Calculated properties

| Formula | Space group | System | Theory | Remark | Result | lab value |
|---|---|---|---|---|---|---|
| BaHfS3 | No. 140 | - | PBE | - | energy relative to the P4mm phase -27.10 meV/atom | - |
| Ni3Si | No. 221 | external pressure of 5 GPa | PBEsol | - | mean magnitude of the group velocity on the Fermi surface 1.700 10⁵ m/s; ħω_p (directional average) 1.876 eV; direction-averaged ρλ 24.02 10⁻¹⁶ Ω m² | - |
| LaSbIn2O6 | P-3m1 | at 6 GPa | PBE | - | theoretical min. direct gap 2.383 eV | - |
| Ga3InSb4 | P3m1 | - | PBEsol | - | V/N 30.0 Å^3/atom | - |
| ZnWO4 | - | two-dimensional (2D) nanosheet, ε_biax = +1% in plane | HSE06 | - | theoretical band gap 4.99 eV | - |
| alpha-SnO | - | - | LDA | doubtful: so small a gap may close between the k-points | theoretical band gap 0.06 eV | band gap 0.7 eV |
| VMnC | No. 119 | - | PET-OMat-S (machine-learned potential) | - | V/N 10.5 Å^3/atom | - |
| Gd2CuO4 | No. 139 | - | r2SCAN | - | V/N 12.8 Å^3/atom | volume 12.85 Å³/atom (diffraction) |
| wurtzite CdSe | - | - | BLYP | - | theoretical band gap 0.32 eV | band gap 1.7 eV (300 K) |
| 2H-GaS | - | biaxially strained by -1.5% in the (0001) plane | PBE+D3(BJ) | - | V/N 21.0 Å^3/atom | unstrained GaS (P63/mmc): volume 21.57 Å³/atom (diffraction) |
| InGa6AlN8 | No. 8 | +1.5% strain applied along the [100] axis | PBEsol | - | harmonic mean of the directional hole effective masses 0.514 mₑ; strain energy per atom 2.352 meV/atom; uniaxial tensile stress (negative in compression) 4.416 GPa | - |
| C15 LaPt2 | - | - | r2SCAN | - | enthalpy of formation -1.17 eV per atom | - |
| PbSi3C2Ge2 | No. 35 | - | PET-MAD-S 1.6 (machine-learned potential) | - | V/N 17.0 Å^3/atom | - |
| LaNi4Sn2 | No. 140 | - | PBE | - | enthalpy of formation -0.43 eV per atom | - |
| AlGaPAs | No. 42 | - | PBEsol | - | configurational energy (P-4m2 ordering taken as zero) 0.596 meV/atom | - |
| HfP | No. 225 | - | PBE | - | V/N 18.0 Å^3/atom | - |
| Sn2HfZrO6 | P4/mmm | - | PBEsol | doubtful | average electron effective mass 0.24 mₑ | - |
| MgZnO2 | P-6m2 | +1.6% uniaxial strain along [0001] | revPBE+D3(BJ) | - | theoretical min. direct gap 2.203 eV | MgZnO2 (alloy, P63mc): band gap 4.5 eV (film) |
| CoCu3Al3 | No. 160 | biaxially strained by -1.2% in the (0001) plane | EAM (force field) | doubtful: it relaxed to a cell whose proportions differ from the given one's by over 8% | V/N 13.6 Å^3/atom | - |
| Ga3P2As | I-4m2 | on the lattice of In3P2As | MACE-MPA-0 (machine-learned potential) | - | c44 33.16 GPa; Poisson's ratio (Voigt–Reuss–Hill average) -0.022; longitudinal wave speed cL in a polycrystal 4.003 km/s; aggregate shear-wave velocity VS 2.861 km/s; elastic-constant Debye temperature TD 305.1 K | - |
| Co2NiCu | No. 25 | biaxially strained by -3.6% in the (001) plane | PBE | - | near-Fermi-level density of states (DOS, window half-width ≈ 0.2 eV) 1.005 states/eV per atom; mean magnitude of the group velocity on the Fermi surface 2.589 10⁵ m/s; spin polarization near the Fermi level -67.70 %; largest local spin magnetic moment μ_spin 1.619 μB | - |
| Hf2AlTiC4 | Pmmm | +0.5% uniaxial strain along [100] | LDA | - | length of lattice vector a 3.171 angstrom; b 4.393 angstrom; lattice parameter c 6.327 angstrom; density 9.040 g/cm3; mean nearest-neighbour distance 2.197 angstrom; min. Hf–1NN distance 2.198 angstrom | - |
| R-Nb2O5 | - | - | PBEsol | - | length of lattice vector a 12.87 angstrom; b 3.818 angstrom; lattice parameter c 3.949 angstrom; density 4.548 g/cm3; mean nearest-neighbour distance 1.861 angstrom; angle between the a and c axes of the conventional cell 90.66 deg | Nb2O5 (phase not stated): density 4.47 g/cm³ (theoretical (fully dense)) |
| PtCu | No. 65 | - | MACE-MPA-0 (machine-learned potential) | - | V/N 14.2 Å^3/atom | - |